{"compound": "AgPd", "space_group": "I41/amd, tetragonal", "method": "TM", "volume [A^3/atom]": 15.7}
{"compound": "La3Tl2Ga", "space_group": "P-3m1, trigonal", "method": "HSE06", "volume [A^3/atom]": 30.0}
{"compound": "ordered In0.75Ga0.25As0.75Sb0.25", "space_group": "R3m, rhombohedral", "method": "HISS", "volume [A^3/atom]": 28.0}
{"compound": "Zr3IrZnNiAl3", "space_group": "P-6, hexagonal", "method": "PBEsol", "volume [A^3/atom]": 16.6}
{"compound": "Ag2InSnSb2", "space_group": "Cm, monoclinic", "method": "PET-OMAD-S (machine-learned potential)", "volume [A^3/atom]": 22.9}
{"compound": "YAs2P", "space_group": "Pm, monoclinic", "method": "PBEsol", "volume [A^3/atom]": 20.3}
{"compound": "CsCuI2", "space_group": "P4/nmm", "method": "PET-MAD-S 1.6 (machine-learned potential)", "volume [A^3/atom]": 38.4}
{"compound": "Ba2TlSbO6", "space_group": "I4/m", "system": "at 4 GPa", "method": "HSE06", "volume [A^3/atom]": 14.4}
{"compound": "Hg4Mg3Se2Te5", "space_group": "R3m, rhombohedral", "method": "HSE06", "volume [A^3/atom]": 32.7}
{"compound": "rhombohedral bismuth telluride", "space_group": "R-3m, rhombohedral", "system": "ε_[11-20] = -1.5%, uniaxial", "measured": "unstrained Bi2Te3 (R-3m): volume = 33.87 Å³/atom (diffraction)", "method": "r2SCAN+rVV10", "volume [A^3/atom]": 34.8}
{"compound": "Sr2Cu2CdO2S2", "space_group": "I4/mmm", "method": "MACE-MPA-0 (machine-learned potential)", "volume [A^3/atom]": 17.6}
{"compound": "TiSnTaSe6", "space_group": "P3m1", "system": "-2% biaxial strain in the (10-10) plane", "method": "r2SCAN+D3(BJ)", "volume [A^3/atom]": 22.6}
{"compound": "ScPd2Ga", "space_group": "P4/mmm, tetragonal", "measured": "ScPd2Ga (Fm-3m): volume = 15.97 Å³/atom (diffraction)", "method": "PET-OMAD-S (machine-learned potential)", "volume [A^3/atom]": 15.9}
{"compound": "MgMn3STe3", "space_group": "C2, monoclinic", "method": "HISS", "remark": "doubtful", "volume [A^3/atom]": 29.9}
{"compound": "calcium metavanadate", "space_group": "C2/m, monoclinic", "method": "rev-vdW-DF2", "volume [A^3/atom]": 13.9}
{"compound": "Hg2AuCu", "space_group": "P4/mmm, tetragonal", "method": "MACE-MPA-0 (machine-learned potential)", "volume [A^3/atom]": 18.8}
{"compound": "ZrAgAu4", "space_group": "F-43m, cubic", "method": "EAM (force field)", "volume [A^3/atom]": 18.7}
{"compound": "Ge3Sb2SeTe5", "space_group": "R3m, rhombohedral", "method": "vdW-DF3-opt1", "volume [A^3/atom]": 28.3}
{"compound": "palladium(II) selenide", "space_group": "P42/mmc, tetragonal", "measured": "PdSe (P42/mbc): volume = 19.50 Å³/atom (153 K, diffraction)", "method": "vdW-DF3-opt1", "volume [A^3/atom]": 21.7}
{"compound": "wurtzite gallium phosphide", "space_group": "P63mc, hexagonal", "system": "ε_[11-20] = +1.6%, uniaxial", "measured": "unstrained GaP (F-43m): volume = 20.24 Å³/atom (diffraction)", "method": "PET-MAD-S 1.6 (machine-learned potential)", "volume [A^3/atom]": 20.4}
{"compound": "ordered HgS0.2Se0.8", "space_group": "I-4, tetragonal", "method": "r2SCAN", "volume [A^3/atom]": 28.8}
{"compound": "MoAl", "space_group": "Pmma", "method": "PBEsol", "volume [A^3/atom]": 15.0}
{"compound": "Li2CoSnO4", "space_group": "P2/m, monoclinic", "method": "PBEsol", "volume [A^3/atom]": 9.8}
{"compound": "Cd2Sn2As2BiSb", "space_group": "C2, monoclinic", "system": "ε_[100] = +2.4%, uniaxial", "method": "LDA", "volume [A^3/atom]": 30.9}